Simulation summary

Q: What does MACE-MPA-0 (machine-learned potential) give for Al2 Co8 Nb1 Ti1 (No. 160)?
A: The single-crystal elastic constant C44 is 62.65 GPa.

Q: What does PBE+U give for Al4 Eu1 Ni1 (No. 11)?
A: The volume per atom is 18.2 Å3/atom.

Task: estimate the DFT (PBEsol) result for N4 Si2 Zr1 (No. 160).
Answer: ε(0) 30.0

Task: estimate the DFT (PBEsol) result for an atomically thin sheet of Hf1 Se2 Sn1 Te2 (+4.8% biaxial strain in its plane).
Answer: E_vac − E_F 5.89 eV

Q: What does DFT (r2SCAN) give for Ni3Cd3Te4 (Pm)?
A: The electronic density of states near the Fermi level (within about 0.2 eV) is 0.453 states/eV per atom.

Q: What does BLYP give for Al1 N3 Sc1 Y1 (No. 44) (at 12 GPa) (remark: doubtful)?
A: The electron band mass is 0.32 mₑ.

Task: estimate the PET-OMAD-S (machine-learned potential) result for AlIn (Imma).
Answer: E_form 0.17 eV per atom

Q: What does DFT (PBE) give for Zn6S5Se (P3m1) (-2% biaxial strain in the (0001) plane)?
A: The electron band mass is 0.17 mₑ.

Task: estimate the DFT (PBEsol) result for Li4NiPdAs4 (C2/m) (-0.5% biaxial strain in the (001) plane).
Answer: electronic density of states near the Fermi level (within about 0.2 eV) 0.195 states/eV per atom, strain energy E_s 0.387 meV per atom and mean in-plane normal stress in the tension-positive convention -0.600 GPa

Q: What does DFT (PBE) give for Lu1 O4 Ta1 (No. 13) (+1.5% uniaxial strain along [100]) (remark: doubtful: this method may have relaxed the cell to another structure than the given one)?
A: The volume per atom is 12.6 Å3/atom.
Experiment gives unstrained Lu1 O4 Ta1 (P2/c) a volume of 11.92 Å³/atom (diffraction).

Q: What does DFT (PBE) give for FeNiO2 (Fd-3m) (remark: not the ground state)?
A: The electronic density of states near the Fermi level (within about 0.4 eV) is 1.433 states/eV per atom, the spin polarisation in the vicinity of the Fermi level is -35.47 % and the largest local spin magnetic moment μ_spin is 3.293 Bohr magnetons.

Task: estimate the PBE+D3(BJ) result for In2GaSeS3 (P3m1) (at 1.5 GPa).
Answer: volume per atom 23.7 Å3/atom

Q: What does DFT (PBE) give for ordered GeS0.5Te0.5 (No. 123)?
A: The theoretical density is 5.284 g cm⁻³, the mean nearest-neighbour distance is 2.883 Å, the cell parameter a is 4.077 Å, the lattice parameter c is 5.766 Å and the mean distance between the germanium site and the 6 closest atoms is 2.883 Å.

Task: estimate the DFT (r2SCAN) result for PbSnF2Br2 (P4mm).
Answer: E_form -1.79 eV per atom

Task: estimate the PET-MAD-S 1.6 (machine-learned potential) result for ordered Hf0.25Zr0.75S2 (No. 121) (at 1 GPa).
Answer: volume per atom 20.9 Å3/atom

Q: What does Buckingham (force field) give for TiO2-II (+3% biaxial strain in the (010) plane)?
A: The strain energy E_s is 20.54 meV per atom and the mean in-plane normal stress in the tension-positive convention is 10.72 GPa.

Q: What does DFT (PBE) give for Fe2 Pd1 Ru1 (No. 47)?
A: The electronic density of states near the Fermi level (within about 0.2 eV) is 1.140 states/eV per atom, the average Fermi velocity is 2.754 10⁵ m/s, the spin polarisation in the vicinity of the Fermi level is -4.48 % and the largest local spin magnetic moment μ_spin is 2.433 Bohr magnetons.

Task: estimate the rev-vdW-DF2 result for Ge1 S1 Se1 Zn1 (No. 187) (at 1.5 GPa).
Answer: ΔV/V -5.915 %

Task: estimate the DFT (PBEsol) result for TaNbC2 (P-6m2).
Answer: cell parameter a 3.681 Å, lattice parameter c 4.396 Å, theoretical density 9.587 g cm⁻³ and mean nearest-neighbour distance 2.125 Å

Task: estimate the DFT-LDA result for Ga2InAl2N5 (R3m).
Answer: cell parameter a 2.974 Å, lattice parameter c 36.69 Å, theoretical density 6.702 g cm⁻³, mean nearest-neighbour distance 2.081 Å, shortest In–neighbor distance in the first coordination shell 2.242 Å and d_max from In to its first coordination shell 2.250 Å

Task: estimate the MACE-MPA-0 (machine-learned potential) result for In3 Ni3 Sb2 (No. 25).
Answer: volume per atom 21.1 Å3/atom

Q: What does RPBE give for L21 Ni2MnGa?
A: The electronic density of states near the Fermi level (within about 0.2 eV) is 0.705 states/eV per atom, the average Fermi velocity is 4.206 10⁵ m/s, the spin polarisation in the vicinity of the Fermi level is -35.48 % and the largest local spin magnetic moment μ_spin is 3.400 Bohr magnetons.
Experiment gives it an ordered moment of 2.74 μB (L2_1, for Mn, extrapolated to 0 K, polarised neutron scattering).

Task: estimate the MEAM (force field) result for Co4Cu3 (P3m1) (+3% shear strain between [1-100] and [11-20]).
Answer: strain energy E_s 2.474 meV per atom and τ 2.311 GPa

Task: estimate the r2SCAN+rVV10 result for cubic LaTiO3 (Pm-3m) (-1.2% biaxial strain in the (001) plane).
Answer: calculated band gap 0.00 eV
In experiments on unstrained LaTiO3 (perovskite), the band gap is 0.2 eV (Mott insulator).